compound  space group  system  method  remark  result  lab value
Cd2AsI  R3m  -  PBE+D3(BJ)  -  calculated density 5.371 g/cm^3; average nearest-neighbour interatomic distance 2.680 Å; length of lattice vector a 4.506 Å; c 22.51 Å; average Cd-site bond length (first coordination sphere) 2.589 Å  -
cubic perovskite lead hafnium oxide  -  -  DFT (PBE)  doubtful  calculated density 10.04 g/cm^3; average nearest-neighbour interatomic distance 2.249 Å; mean bond length between the Hf site and its 6 nearest neighbours 2.077 Å  -
Co1 Pd2 Rh1  #12  -  DFT (PBEsol)  -  calculated density 11.53 g/cm^3; average nearest-neighbour interatomic distance 2.647 Å; length of lattice vector a 8.881 Å; lattice constant b 2.676 Å; c 4.618 Å; conventional-cell β 100.4 deg  -
Au2PbP2  Cmcm  -  DFT (PBE)  -  calculated density 10.16 g/cm^3; average nearest-neighbour interatomic distance 2.424 Å; length of lattice vector a 3.317 Å; lattice constant b 11.53 Å; c 11.33 Å; mean bond length between the P site and its 4 nearest neighbours 2.298 Å  a = 3.236, b = 11.371, c = 11.218 Å (X-ray diffraction, on the paper's own axes)
Ag3 Pt1  #221  -  DFT (PBEsol)  -  calculated density 13.37 g/cm^3; average nearest-neighbour interatomic distance 2.835 Å; length of lattice vector a 4.009 Å; mean bond length between the Ag site and its 12 nearest neighbours 2.835 Å  -
Gd1 Ir3  #166  -  DFT (PBEsol)  -  calculated density 17.51 g/cm^3; average nearest-neighbour interatomic distance 2.721 Å; length of lattice vector a 5.265 Å; c 26.09 Å; average Gd-site bond length (first coordination sphere) 3.241 Å  -
Ba3 Pb3 S16 Ta4  #12  -  DFT (PBEsol)  -  calculated density 5.288 g/cm^3; average nearest-neighbour interatomic distance 2.419 Å; length of lattice vector a 17.75 Å; lattice constant b 6.832 Å; c 12.37 Å; conventional-cell β 108.0 deg  -
Co1 Pd1 Si2  #4  -  DFT (PBE)  -  calculated density 7.310 g/cm^3; average nearest-neighbour interatomic distance 2.400 Å; length of lattice vector a 4.641 Å; lattice constant b 4.663 Å; c 4.653 Å; conventional-cell β 91.86 deg  -
C1 Si3  #115  -  DFT (LDA)  -  calculated density 2.778 g/cm^3; average nearest-neighbour interatomic distance 2.043 Å; length of lattice vector a 3.396 Å; c 4.990 Å; mean bond length between the C site and its 4 nearest neighbours 1.969 Å  -
zinc(II) fluoride  #152  -  DFT (PBEsol)  -  calculated density 3.939 g/cm^3; average nearest-neighbour interatomic distance 1.902 Å; mean bond length between the Zn site and its 4 nearest neighbours 1.912 Å  ZnF2 (phase not stated): density = 4.95 g/cm³ (tetragonal)
Nb1 O6 Sr2 Zr1  #123  -  DFT (PBE)  -  calculated density 5.414 g/cm^3; average nearest-neighbour interatomic distance 2.213 Å; length of lattice vector a 4.117 Å; c 8.241 Å; mean bond length between the Zr site and its 6 nearest neighbours 2.074 Å  -
Cd1 In1 Li2  #225  -  DFT (PBEsol)  -  calculated density 5.610 g/cm^3; average nearest-neighbour interatomic distance 2.851 Å; length of lattice vector a 6.585 Å; mean bond length between the Cd site and its 8 nearest neighbours 2.851 Å  -
Au2ZnHfS4  I-42m  -  DFT (r2SCAN)  -  calculated density 7.119 g/cm^3; average nearest-neighbour interatomic distance 2.395 Å; length of lattice vector a 5.644 Å; c 11.22 Å; mean bond length between the Hf site and its 4 nearest neighbours 2.415 Å  -
B1 N2 Sb1  #156  -  DFT (PBEsol)  -  calculated density 6.323 g/cm^3; average nearest-neighbour interatomic distance 1.732 Å; length of lattice vector a 2.878 Å; c 5.881 Å; mean bond length between the Sb site and its 4 nearest neighbours 2.250 Å  -
Be2 Ge1 Li1 Si1  #129  -  DFT (PBE)  -  calculated density 2.942 g/cm^3; average nearest-neighbour interatomic distance 2.376 Å; length of lattice vector a 3.747 Å; c 10.10 Å; mean bond length between the Si site and its 5 nearest neighbours 2.298 Å  -
Ta1 W7  #12  -  DFT (PBE)  -  calculated density 18.65 g/cm^3; average nearest-neighbour interatomic distance 2.758 Å; length of lattice vector a 5.536 Å; lattice constant b 9.038 Å; c 5.541 Å; conventional-cell β 109.5 deg  -
Hf1 V1  #187  -  DFT (PBEsol)  -  calculated density 10.75 g/cm^3; average nearest-neighbour interatomic distance 2.838 Å; length of lattice vector a 3.023 Å; c 4.476 Å; mean bond length between the V site and its 12 nearest neighbours 2.931 Å  -
A15 Nb3Ga  Pm-3n  +1.5% uniaxial strain along [001]  DFT (PBE)  -  calculated density 8.305 g/cm^3; average nearest-neighbour interatomic distance 2.647 Å; minimum first-shell distance around Ga 2.888 Å; longest Ga–neighbour distance in the first coordination sphere 2.917 Å; average Poisson strain -0.497 %  -
Mn1 O2 Zn1  #156  alternating spin-up and spin-down (10-11) planes  DFT (PBEsol)  -  calculated density 5.210 g/cm^3; average nearest-neighbour interatomic distance 1.974 Å  -
La1 Si2 Zn3  #191  -  DFT (PBEsol)  -  calculated density 6.137 g/cm^3; average nearest-neighbour interatomic distance 2.659 Å; length of lattice vector a 5.550 Å; c 3.968 Å; mean bond length between the Zn site and its 4 nearest neighbours 2.550 Å  -
tausonite (strontium titanium trioxide)  -  biaxially strained by +1% in the (001) plane  DFT (PBE)  -  calculated density 4.909 g/cm^3; average nearest-neighbour interatomic distance 2.138 Å; minimum first-shell distance around Sr 2.792 Å; longest Sr–neighbour distance in the first coordination sphere 2.815 Å; strain along the (001) plane normal -0.604 %  unstrained SrTiO3 (isometric, Pm-3m): density = 5.13 g/cm³ (single crystal)
Cl1 F1 Pb1  #216  -  DFT (LDA)  -  calculated density 6.607 g/cm^3; average nearest-neighbour interatomic distance 2.774 Å; length of lattice vector a 6.407 Å; mean bond length between the Pb site and its 8 nearest neighbours 2.774 Å  Cl1 F1 Pb1 (matlockite, P4/nmm): density = 7.05 g/cm³
potassium metaniobate  #148  -  DFT (PBEsol)  -  calculated density 3.983 g/cm^3; average nearest-neighbour interatomic distance 2.055 Å; length of lattice vector a 5.438 Å; c 17.58 Å; closest interatomic contact involving niobium 1.910 Å  KNbO3 (perovskite type): density = 4.62 g/cm³ (X-ray cell volume)
TiPtTe4  P2/m  -  PBE+D3(BJ)  -  calculated density 8.192 g/cm^3; average nearest-neighbour interatomic distance 2.723 Å; length of lattice vector a 5.813 Å; lattice constant b 3.915 Å; c 6.711 Å; conventional-cell β 90.48 deg  -